Simulation summary

PET-OMat-S (machine-learned potential) run on ordered CoNi₃Si₁.₅Ge₀.₅ (P3m1) (remark: without LO-TO splitting) finished: top zone-centre optical mode = 384 cm⁻¹
PBE run on ordered Hg₀.₅Cd₀.₅Te (P6₃mc) (remark: without LO-TO splitting) finished: top zone-centre optical mode = 143 cm⁻¹
PBEsol+D3(BJ) run on Al5P3As2 (I-4m2) (remark: without LO-TO splitting) finished: top zone-centre optical mode = 466 cm⁻¹
PBEsol run on trigonal tellurium, biaxial ε_∥ = +0.5%, (0001) plane (remark: without LO-TO splitting) finished: top zone-centre optical mode = 126 cm⁻¹ [expt.: unstrained Te (crystalline tellurium, P3121): highest zone-centre phonon = 142 cm⁻¹ (Raman scattering)]
PET-OMat-S (machine-learned potential) run on rhombohedral Sb (R-3m), +2.4% biaxial strain in the (0001) plane (remark: without LO-TO splitting) finished: top zone-centre optical mode = 146 cm⁻¹ [expt.: unstrained Sb (rhombohedral beta-antimony, R-3m): highest zone-centre phonon = 150.1 cm⁻¹ (Raman microscopy)]
MACE-MPA-0 (machine-learned potential) run on Au₃Ag₃Sn₂ (Amm2) (remark: without LO-TO splitting) finished: top zone-centre optical mode = 125 cm⁻¹
PBE run on zinc-blende GaAs (F-43m), +3% uniaxial strain along [110], other dimensions held (remark: without LO-TO splitting) finished: top zone-centre optical mode = 250 cm⁻¹ [expt.: unstrained GaAs (F-43m): highest zone-centre phonon = 268.2 cm⁻¹ (far-infrared ellipsometry)]
PET-MAD-S 1.6 (machine-learned potential) run on antiperovskite Ca₃SnO (Pm3̄m) (remark: without LO-TO splitting) finished: top zone-centre optical mode = 292 cm⁻¹
PBE+D3 run on Ba3SSe2 (P-6m2) (remark: without LO-TO splitting) finished: top zone-centre optical mode = 246 cm⁻¹
PBEsol run on carbon dioxide (P3₂21), 10 GPa (remark: without LO-TO splitting) finished: top zone-centre optical mode = 1218 cm⁻¹ [expt.: CO2 (alpha-CO2 (cubic), Pa-3): highest zone-centre phonon = 2344 cm⁻¹ (film, 65 K, infrared transmission spectroscopy)]
SevenNet-l3i5+D3(BJ) (machine-learned potential) run on KBiZr2O6 (Amm2) (remark: without LO-TO splitting) finished: top zone-centre optical mode = 742 cm⁻¹
PET-OMat-S (machine-learned potential) run on Al₃NP₂ (P3m1) (remark: without LO-TO splitting) finished: top zone-centre optical mode = 657 cm⁻¹
PET-OMat-S+D3(BJ) (machine-learned potential) run on ordered VSnS₃.₅Se₀.₅ (P3m1) (remark: without LO-TO splitting) finished: top zone-centre optical mode = 387 cm⁻¹
SevenNet-l3i5 (machine-learned potential) run on Fe₃Co₃Ga₂ (R3̄m) (remark: not the ground state; without LO-TO splitting) finished: top zone-centre optical mode = 262 cm⁻¹
MACE-MPA-0 (machine-learned potential) run on V₄CN₃ (Pmmm) (remark: without LO-TO splitting) finished: top zone-centre optical mode = 593 cm⁻¹
SevenNet-0 (machine-learned potential) run on Fe₂Co₃PtNi₆ (Pm) (remark: without LO-TO splitting) finished: top zone-centre optical mode = 261 cm⁻¹